BaCa₂S₃ in Immm by PET-OMat-S (machine-learned potential) -> atomic volume 26.9 Å³ per atom
Nb₃Fe₂Pd in P4/mmm by GGA-PBEsol -> atomic volume 14.5 Å³ per atom
PdCu₃ in R-3m by PET-OMat-S (machine-learned potential) -> atomic volume 12.8 Å³ per atom; vs lab value: PdCu3 (P4/mmm): volume 12.50 Å³/atom (diffraction)
AsSeCl in P3m1 by DFT-LDA -> atomic volume 22.6 Å³ per atom
C2F6O3 in P-1, at 1.5 GPa by r2SCAN+D3(BJ) -> atomic volume 10.9 Å³ per atom; vs lab value: C2F6O3 (P-1) at ambient pressure: volume 12.73 Å³/atom (diffraction)
Na₂MgZnB₂N₄ in C222 by r²SCAN -> atomic volume 14.4 Å³ per atom
NiCu3In2 in P-3m1, +2.4% biaxial strain in the (10-10) plane by BLYP -> atomic volume 16.3 Å³ per atom
β-divanadium pentoxide in P2₁/m, biaxially strained by +2.4% in the (001) plane by DFT-LDA -> atomic volume 11.0 Å³ per atom; vs lab value: unstrained V2O5 (Pmmn): volume 12.80 Å³/atom (292 K, diffraction)
CaLaIrGa in Amm2 by MS1 -> atomic volume 24.9 Å³ per atom
MnAlGe (manganese aluminum germanide) in Pnma by HSEsol -> atomic volume 12.4 Å³ per atom; vs lab value: MnAlGe (P4/nmm): volume 15.15 Å³/atom (diffraction)
VGeS4 in I41md by GGA-PBEsol -> atomic volume 18.5 Å³ per atom
InGaBi2 in P3m1 by DFT-LDA -> atomic volume 33.6 Å³ per atom